First-principles data

When B2 CuPd (under biaxial strain of +2% in the (001) plane, other dimensions fixed) is calculated with AM05, the mean magnitude of the group velocity on the Fermi surface is 3.854 10⁵ m/s, the strain energy is 11.67 meV per atom and the mean in-plane stress σ$_∥$ (positive = tensile) is 6.390 GPa. When GaAlP2 (space group R3m) (+1% biaxial strain in the (11-20) plane) is calculated with MACE-MPA-0 (machine-learned potential), the mean atomic volume is 21.1 Å3/atom. We ran MACE-MPA-0 (machine-learned potential) on AlScO$_3$ (aluminum scandium oxide) (space group C2/m) (remark: without LO-TO splitting) and found that its ω$_{max}$(Γ) is 742 cm^-1. When ordered Ta$_{0.5}$Nb$_{0.5}$Te$_2$ (space group P$\bar{6}$m2) ((0001) plane strained biaxially by +2%) is calculated with rev-vdW-DF2 (remark: doubtful), the strain energy is 7.678 meV per atom. When a sheet of AuHO$_2$ (uniaxial strain ε$_{xx}$ = -0.75%, x ∥ shortest lattice vector) is calculated with PBE0@PBE, the theoretical smallest valence-to-conduction band gap at the same k-point is 4.384 eV. We ran GGA-PBEsol on ordered Zr$_{0.5}$Ti$_{0.5}$N (space group P4/mmm) and found that its elastic stiffness constant C$_{13}$ is 111.4 GPa, its elastic stiffness constant C$_{33}$ is 613.3 GPa, its elastic stiffness constant C$_{44}$ is 138.8 GPa, its polycrystalline Poisson's ratio ν (Hill average) is 0.241, its polycrystalline longitudinal sound velocity is 8.852 km/s and its v$_t$ (polycrystal) is 5.173 km/s. When a sheet of TaRe2S5Se is calculated with vdW-DF-cx, the N(E) within ~0.2 eV of E$_F$ is 0.399 states/eV per atom. When Li$_2$CoCl$_4$ (lithium cobalt chloride) (space group Cmmm) (+0.5% [010] uniaxial strain) is calculated with r²SCANh, the magnetic moment per atom is 0.43 μB per atom. Experimentally, unstrained Li2CoCl4 (Cmmm) has a saturation moment per atom of 0.34 μB (powder, in a saturating field, 2.5 K, SQUID magnetisation at 70 kOe). When SiC (space group Pmma) is calculated with LDA, the N(E) within ~0.2 eV of E$_F$ is 0.229 states/eV per atom and the mean magnitude of the group velocity on the Fermi surface is 7.465 10⁵ m/s. We ran GGA-PBE on GeSiZr (space group F222) and found that its ΔE$_f$ is -0.52 eV per atom. We ran HSE06 on a sheet of I$_2$NbS and found that its IP is 5.87 eV. We ran GGA-PBEsol on BaCa$_2$S$_3$ (barium calcium sulfide) (space group P$\bar{3}$m1) (in the unit cell of BaSr$_2$S$_3$) and found that its average distance from each atom to its closest neighbor is 3.012 Å and its mean distance between the calcium site and the 6 closest atoms is 2.978 Å.